DFT-PBE run on InAl2P3 in P3m1, Zn substituting for Al (site 1 of 2), 1 in 8 (remark: doubtful: it includes the strain energy of another functional's geometry) finished: substitution energy = 1.3 eV
rVV10 run on MnSb2F12 in #2, free-standing 2D crystal, 1-layer finished: cleavage energy = 0.3 J/m2
RPBE run on ordered Sn0.25Ge0.25Si0.5O2 in #6 finished: hole mass (harmonic mean over directions) = 1.421 m_e
DFT-PBEsol run on rock-salt scandium monocarbide in #225, neutral Sc vacancy (V_Sc), supercell of 54 atoms, under scandium-rich conditions finished: formation energy = 7.9 eV
DFT-PBE run on 2H-zinc monosulfide, with -0.5% equibiaxial strain applied parallel to (0001) finished: lattice constant a = 3.827 Å, lattice constant c = 6.316 Å; vs experimental value: unstrained ZnS (wurtzite, P63mc): a = 3.814, c = 6.258 Å (298 K)
DFT (r2SCAN) run on LaPd2Ge2 in #139 finished: density of states within about 0.4 eV of the Fermi level = 0.533 states/eV per atom
vdW-DF2 run on Sr2LaTaAs4 in #12 finished: density of states within about 0.2 eV of the Fermi level = 0.186 states/eV per atom
hybrid DFT (HSE06) run on CuAg2TeS3I in #8 finished: theoretical band gap = 1.8 eV
DFT (LDA) run on Li2MgAg4Zn in C2/m finished: density of states within about 0.4 eV of the Fermi level = 0.300 states/eV per atom
DFT-PBE run on Bi6Te6Se2S, sheet finished: ionization energy = 5.5 eV
hybrid DFT (HSE06) run on BeSnAs2 in #160, (11-20)-oriented surface, thickness t = 4.0 Å finished: electron affinity = 4.2 eV
DFT-PBE run on GeSc2Se2Te2 in #44, (100)-oriented surface, thickness t = 5.6 Å (remark: doubtful: it includes the strain energy of another functional's geometry) finished: surface energy = 0.1 J/m2
r2SCAN+SOC run on TaW3GeSi7 in #8, neutral Si vacancy (V_Si) (site 6 of 7), 36-atom simulation cell, with respect to the elemental phases (remark: doubtful: it includes the strain energy of another functional's geometry) finished: formation energy = 2.8 eV
rev-vdW-DF2 run on BiSbSe3 in #160 finished: formation energy = -0.3 eV/atom
DFT-PBEsol run on Heusler MnCo2Sb finished: volume = 13 Å³/atom
PBE+D3(BJ) run on W2MoS3Se3 in #8, free-standing 2D crystal, 2 layers thick finished: cleavage energy = 0.6 J/m2
AM05 run on vanadium(IV) oxide, (100) surface slab, t ≈ 9 Å, outermost O atoms replaced with S finished: theoretical band gap = 0.0 eV
DFT-PBE run on columbium, (110)-oriented surface, thickness t = 14.0 Å finished: surface energy = 2.1 J/m2; vs experimental value: Nb (Im-3m): mean surface energy 2.1 J/m² (high temperature, near melting point)
SevenNet-l3i5 (machine-learned potential) run on titanium(IV) oxide(B), (001)-oriented surface, thickness t = 6.3 Å finished: surface energy = 0.4 J/m2; vs experimental value: TiO2 (rutile, P42/mnm): mean surface energy 2.2 J/m² (anhydrous surface)
PBE0@PBE run on magnesium telluride in #186, (10-10)-oriented surface, thickness t = 8.0 Å finished: electron affinity = 3.1 eV
vdW-DF-cx run on K2PdC2 in #164, neutral Pd vacancy (V_Pd), 30-atom simulation cell, with respect to the elemental phases (remark: doubtful: it includes the strain energy of another functional's geometry) finished: formation energy = 1.3 eV
vdW-DF run on ZrSnSe4 in P-3m1 finished: theoretical widest gap near the Fermi level = 0.427 eV, theoretical gap between filled and empty levels = 0.427 eV
HSE06@PBE run on zircon-type ZrSiO4, (110)-oriented surface, thickness t = 4.7 Å finished: electron affinity = 3.1 eV
PBE+D3(BJ) run on ordered Sn0.5Si0.5O2 in #141, (110)-oriented surface, thickness t = 9.3 Å finished: electron affinity = 6.1 eV
DFT-PBE run on BaCl2 in P-62m, (10-10) surface, 13.9 Å film (remark: doubtful: it includes the strain energy of another functional's geometry) finished: surface energy = 0.2 J/m2
DFT (LDA) run on ordered Ga1.5Al0.5BP3 in #8 (remark: doubtful: it includes the strain energy of another functional's geometry) finished: energy of mixing from GaBP2 and GaAlP2 in the R3m structure = -4.736 meV/atom
PBE+rVV10L run on WRuN in P4/nmm, (100) surface, 7.1 Å film finished: theoretical band gap = 0.0 eV
DFT-PBE run on rock-salt europous oxide finished: volume = 16 Å³/atom; vs experimental value: volume 17.01 Å³/atom (diffraction)
DFT (r2SCAN) run on ordered W0.5Mo0.5Te2 in #51, free-standing 2D crystal, 2 layers thick finished: theoretical band gap = 1.1 eV
HSEsol run on AlGa3PAs2Sb in Cm (remark: doubtful: it includes the strain energy of another functional's geometry) finished: energy of mixing from Ga4PAs2Sb and Al4PAs2Sb in the Cm structure = -7.522 meV/atom
DFT-PBE run on Pt5Au3 in I4/mmm finished: density of states within about 0.4 eV of the Fermi level = 0.931 states/eV per atom
DFT (LDA) run on titanium disilicide in #15, Ge atom occupying a Si lattice site (Ge_Si) (12-fold site), site fraction 1/20 finished: density of states within about 0.4 eV of the Fermi level = 0.289 states/eV per atom